## KNaCl2 (P-3m1), (0001) biaxial strain, ε∥ = +1.5%, ε⊥ = 0
PBE results
static k value: 6.9

## InGa2P3 (P3m1), (11-20) biaxial strain, ε = -3.6%
PBE results
length of lattice vector a: 3.917 Å
lattice constant c: 9.479 Å
mass density: 4.448 g/cm^3
mean NN distance: 2.357 Å
shortest Ga–neighbor distance in the first coordination shell: 2.322 Å
longest Ga–neighbour distance in the first coordination sphere: 2.417 Å

## GeSnO4 (Cmmm)
MACE-MPA-0 (machine-learned potential) results
G_VRH: 103.2 GPa
VRH Young's modulus: 262.2 GPa
ν_VRH: 0.270
polycrystalline longitudinal elastic wave velocity vl: 7.182 km s⁻¹
shear sound speed (polycrystalline): 4.032 km s⁻¹
θD from elastic constants: 598.3 K

## Ti2SiN (R-3m)
PBE results
ΔHf: -1.12 eV atom⁻¹

## B2 RuTa (Pm-3m)
MACE-MPA-0 (machine-learned potential) results
remark: without LO-TO splitting
maximum zone-center phonon frequency (no LO-TO splitting): 113 cm⁻¹

## TaNbO5 (Pmc2_1)
PBE results
ΔHf: -2.70 eV atom⁻¹

## ZrPdS4 (P2/m)
rVV10 results
length of lattice vector a: 5.664 Å
unit-cell parameter b: 3.670 Å
lattice constant c: 6.045 Å
mass density: 4.308 g/cm^3
mean NN distance: 2.492 Å
β (conventional cell): 91.91 °

## Ba2TiVS6 (P-3m1), (0001) biaxial strain, ε = +1.5%
PBEsol results
remark: doubtful
electronic density of states near the Fermi level (within about 0.2 eV): 0.344 states/eV per atom

## ScRuP (P-62m)
PBE results
electronic density of states near the Fermi level (within about 0.2 eV): 0.326 states/eV per atom

## Hf2SSe2Te (P3m1), P3m1-type order, 30% pairs of dissimilar atoms
PBE+D3(BJ) results
mass density: 7.587 g/cm^3
mean NN distance: 2.655 Å
length of lattice vector a: 3.718 Å
lattice constant c: 24.67 Å

## InAl3O6 (Cm), at the lattice parameters of InGa3O6
PBEsol results
calculated Eg: 2.70 eV

## NiPS3 (C2/m), (001) biaxial strain, ε = -0.5%
LDA results
atomic volume: 16.8 Å^3/atom

## orthorhombic ZnGeN2 (Pna21), +1% biaxial strain in the (001) plane
PBE+D3 results
CBM effective mass: 0.16 m₀

## Ba2PbSn3O9 (P4/mmm), +3.6% shear strain between [100] and [001]
PET-MAD-S 1.6 (machine-learned potential) results
energy difference ΔE with respect to the unstrained lattice: 5.278 meV per atom
shear stress τ: 3.367 GPa

## PtPd2NiSi4 (Pm), -1.5% biaxial strain in the (001) plane
PBEsol results
atomic volume: 13.8 Å^3/atom

## VCo2PtSi2 (P2_1/m)
SevenNet-l3i5 (machine-learned potential) results
atomic volume: 12.3 Å^3/atom

## VSnS4 (C2/m)
PBE results
calculated Eg: 0.00 eV

## NbW2ReS8 (Pmm2), ε_[001] = +1.6%, uniaxial
PBEsol results
remark: doubtful
CBM effective mass: 0.68 m₀

## WSTe (R3m)
LDA+SOC results
remark: doubtful: it includes the strain energy of another functional's geometry
ΔHf: -0.47 eV atom⁻¹

## O'3-NaNiO2
PBE results
remark: not the ground state
mass density: 4.611 g/cm^3
mean NN distance: 2.022 Å
length of lattice vector a: 5.471 Å
unit-cell parameter b: 2.860 Å
lattice constant c: 5.614 Å
β (conventional cell): 111.3 °
experiment: density = 4.72 g/cm³ (monoclinic low-temperature form), a = 5.319, b = 2.845, c = 5.583 Å (Rietveld refinement of powder X-ray and neutron diffraction, on the paper's own axes)

## SnSiO4 (Cmmm), (001) biaxial strain, ε = +0.5%
PET-OMAD-S (machine-learned potential) results
atomic volume: 10.0 Å^3/atom

## SiGe (P6_3mc)
HSE06 results
calculated Eg: 0.93 eV
experiment: Si0.5Ge0.5 (alloy, amorphous): optical gap = 1.43 eV (film, hydrogenated a-Si,Ge:H, about 50 at.% Ge, magnetron sputtered, Tauc plot)

## TaNb2C3 (I4/mmm)
PET-OMAD-S (machine-learned potential) results
remark: without LO-TO splitting
maximum zone-center phonon frequency (no LO-TO splitting): 620 cm⁻¹

## Zr2CIn MAX phase
r2SCAN results
atomic volume: 18.4 Å^3/atom